Computed values

Q: What does r²SCAN give for yttrium orthoaluminate (space group #62) ((001)-plane biaxial strain: -2.4%, cell clamped out of plane)?
A: The lowest Γ-point phonon frequency excluding acoustic modes (imaginary reported as negative) is 138.4 cm⁻¹, the mean high-frequency relative permittivity is 3.866 and the long-wavelength refractive index n_∞ averaged over polarisation directions is 1.966.
In experiments on unstrained YAlO3 (orthorhombic distorted perovskite (Pbnm), Pnma), the electronic permittivity is 3.7 (single crystal, along c, 300 K, spectroscopic ellipsometry). In experiments on unstrained YAlO3 (orthorhombic, Pnma), the refractive index is 1.938 (single crystal, at 589 nm, birefringent).

Q: What does r²SCAN give for Ge2N2O (space group #36) (biaxial ε_∥ = -0.8%, (001) plane)?
A: The calculated smallest valence-to-conduction band gap at the same k-point is 3.640 eV.

Q: What does GW (G0W0 from HSE06) give for Be3ZnSe3Te (space group #6)?
A: The calculated smallest valence-to-conduction band gap at the same k-point is 3.375 eV.

Q: What does r²SCAN give for calcium indate (space group #11)?
A: The ρ is 5.608 g/cc, the avg. NN distance r_NN is 2.150 Å, the cell parameter a is 6.279 Å, the length of lattice vector b is 4.299 Å, the c is 7.359 Å and the interaxial angle β in the conventional cell is 95.84 degrees.

Task: estimate the r²SCAN result for PbZn2CdSe2Te2 (space group #8) (remark: doubtful: this method may have relaxed the cell to another structure than the given one; without LO-TO splitting).
Answer: highest-frequency Γ mode without LO–TO splitting 224 cm⁻¹

Task: estimate the HSE result for AgCd2InS4 (space group I-42m) (at 3 GPa).
Answer: calculated smallest valence-to-conduction band gap at the same k-point 1.834 eV

Q: What does r²SCAN give for SrCaPd2O6 (space group #38)?
A: The m_h* (harmonic average over directions) is 2.226 m_e, the highest Γ-point phonon frequency of the simulation cell is 633.5 cm⁻¹ and the formation energy referenced to the Cmcm phases of CaPdO3 and SrPdO3 is 7.089 meV/atom.

Q: What does r²SCAN give for BaScPd2Ga2 (space group P-3m1)?
A: The average volume per atom is 22.2 A^3/atom.

Q: What does r2SCAN+SOC give for CuNiO2 (space group #12) (biaxial ε_∥ = -0.5%, (001) plane) (remark: doubtful)?
A: The largest atomic spin magnetic moment is 1.524 μ_B and the largest magnitude of the atomic orbital moment μ_L is 0.075 μ_B.

Q: What does CHGNet 0.3.0 (machine-learned potential) give for CdSe (space group Fm-3m)?
A: The average volume per atom is 24.3 A^3/atom.
In experiments on CdSe (P63mc), the volume is 28.05 Å³/atom (diffraction).

Q: What does r2SCAN+SOC give for V3Zn6AlGa2 (space group C2/m)?
A: The heat of formation is -0.18 eV per atom.

Q: What does r²SCAN give for Zn4SeTe3 (space group Cmmm)?
A: The average volume per atom is 22.3 A^3/atom.